First-principles data

Within r2SCAN, ilmenite nickel(II) titanate (R3̄, no. 148) is found to have a bulk modulus K of 202 GPa.
TiVGeC (P6₃mc, no. 186) was studied in r2SCAN, where its bulk modulus K equals 178 GPa.
TlBi₂F₇ (P2₁/c, no. 14) was studied in r2SCAN, where its bulk modulus K equals 26 GPa.
Within r2SCAN, CoNi5 (P4/mmm) is found to have a bulk modulus K of 223 GPa.
ScZr3N4 (Pm-3m) was studied in r2SCAN, where its bulk modulus K equals 254 GPa.
WTeSe (C2/m, no. 12) was studied in r2SCAN+rVV10, where its bulk modulus K equals 45 GPa.
Hf₄NbSn₃ (P3̄1m, no. 162) was studied in r2SCAN, where its bulk modulus K equals 130 GPa.
Zr₈FeRh₃ (C222, no. 21) was studied in r2SCAN, where its bulk modulus K equals 122 GPa.
Within r2SCAN, CoV₂F₉ (P3̄m1, no. 164) is found to have a bulk modulus K of 103 GPa.
maleevite (BaSi₂B₂O₈) was studied in r2SCAN, where its bulk modulus K equals 76 GPa.
Zr5TcZn4 (P4/mmm) was studied in r2SCAN, where its bulk modulus K equals 124 GPa.
Within r2SCAN+rVV10, SiPN₃ (Cc, no. 9) is found to have a bulk modulus K of 144 GPa.
Experiment gives Al2SiO5 (Pnnm) a bulk modulus of 151 GPa (single crystal, single-crystal X-ray diffraction to 3.7 GPa). Within r2SCAN, andalusite (Al₂SiO₅) is found to have a bulk modulus K of 159 GPa.
Mg₂Rh₃Si (Cmmm, no. 65) was studied in r2SCAN, where its bulk modulus K equals 161 GPa.
Sc3Ni3Ga (Cmcm) was studied in r2SCAN, where its bulk modulus K equals 114 GPa.
Experimentally, FeSi2 (Cmce) has a bulk modulus of 243.5 GPa. Within r2SCAN, gamma-iron disilicide is found to have a bulk modulus K of 150 GPa.
Within r2SCAN+D4, HgSH (P2₁/c, no. 14) is found to have a bulk modulus K of 13 GPa.
Measurements on TiC (Fm-3m) find a bulk modulus of 254 GPa. rock-salt titanium monocarbide (Fm3̄m, no. 225) was studied in r2SCAN, where its bulk modulus K equals 264 GPa.
FeBeB (Pnma, no. 62) was studied in r2SCAN, where its bulk modulus K equals 224 GPa.
Ba₂Sc₂O₅ (Pbam, no. 55) was studied in r2SCAN+rVV10, where its bulk modulus K equals 111 GPa.
Within r2SCAN, LaNi₂GeH (Cmcm, no. 63) is found to have a bulk modulus K of 121 GPa.
Within r2SCAN, Ba₃Sc₂O₆ (I4/mmm, no. 139) is found to have a bulk modulus K of 102 GPa.
Within r2SCAN, L21 Rh₂MnPb is found to have a bulk modulus K of 167 GPa.
Within r2SCAN, La3SnSi (Cmmm) is found to have a bulk modulus K of 53 GPa.
Within r2SCAN+rVV10, CaLaCr₂O₆ (Pmn2₁, no. 31) is found to have a bulk modulus K of 204 GPa.
Nb2Cr2C3 (C2/m) was studied in r2SCAN, where its bulk modulus K equals 229 GPa.
Li₃FeSiO₅ (Pna2₁, no. 33) was studied in r2SCAN+U, where its bulk modulus K equals 84 GPa.
Within r2SCAN, Hf₅Si₃ (P6₃/mcm, no. 193) is found to have a bulk modulus K of 147 GPa.
Within r2SCAN, LiLaNi (Cmcm, no. 63) is found to have a bulk modulus K of 30 GPa.
Sc2Ni2Sn (P4/mbm) was studied in r2SCAN, where its bulk modulus K equals 112 GPa.
Within r2SCAN, Sc₃CO₂ (C2/m, no. 12) is found to have a bulk modulus K of 181 GPa.
Within r2SCAN+rVV10, Sb₆O₁₃ (Cm, no. 8) is found to have a bulk modulus K of 112 GPa.